DFT results

[PBE+U] CdCl2-type NiCl2 (space group R-3m, rhombohedral): lattice parameter along the a axis = 3.541 Å, length of lattice vector c = 20.341 Å; vs observed: a = 3.48 Å
[optB86b-vdW] Tl2Hg3Se4 (space group C2/c, monoclinic): lattice parameter along the a axis = 12.079 Å, unit cell dimension b = 7.027 Å, length of lattice vector c = 13.343 Å, β angle = 116.72 degrees
[PBE] InCl3 (space group C2/m, monoclinic): lattice parameter along the a axis = 6.589 Å, unit cell dimension b = 11.408 Å, length of lattice vector c = 7.164 Å, β angle = 106.66 degrees; vs observed: a = 6.415, b = 11.09, c = 6.292 Å (229.99 K, X-ray diffraction, on the paper's own axes)
[MS2] Pb2O3 (space group P2_1/c, monoclinic): lattice parameter along the a axis = 7.573 Å, unit cell dimension b = 5.660 Å, length of lattice vector c = 7.842 Å, β angle = 112.94 degrees
[MS2] Ti3GeC2 MAX phase: lattice parameter along the a axis = 3.080 Å, length of lattice vector c = 17.751 Å; vs observed: a = 3.07, c = 17.76 Å
[revTPSS] R-phase BiFeO3: lattice parameter along the a axis = 5.575 Å, length of lattice vector c = 13.705 Å; vs observed: a = 5.581, c = 13.876 Å (rhombohedral perovskite, powder, calcined at 800 C, multiphase sample, XRD Rietveld)
[PBE] CdCl2-type NiI2: lattice parameter along the a axis = 3.965 Å, length of lattice vector c = 21.544 Å; vs observed: a = 3.892 Å (CdCl2 type)
[vdW-DF2] CrP4 (space group C2/c): lattice parameter along the a axis = 5.357 Å, unit cell dimension b = 11.158 Å, length of lattice vector c = 6.192 Å, β angle = 111.88 degrees; vs observed: a = 5.191, b = 10.76, c = 5.771 Å (on the paper's own axes)
[rev-vdW-DF2] BaZnF4 (space group Cmc2_1, orthorhombic): lattice parameter along the a axis = 4.236 Å, unit cell dimension b = 14.551 Å, length of lattice vector c = 5.840 Å; vs observed: a = 4.197, b = 14.551, c = 5.842 Å (200 K, diffraction, on the paper's own axes)
[revPBE] L12 Ni3Si: lattice parameter along the a axis = 3.526 Å; vs observed: a = 3.5 Å (L1_2)
[r2SCAN-L] PdGa (space group P2_13, cubic): lattice parameter along the a axis = 4.949 Å; vs observed: a = 4.88 Å (FeSi type (B20))
[SCAN] wurtzite CdSe: lattice parameter along the a axis = 4.328 Å, length of lattice vector c = 7.054 Å; vs observed: a = 6.05 Å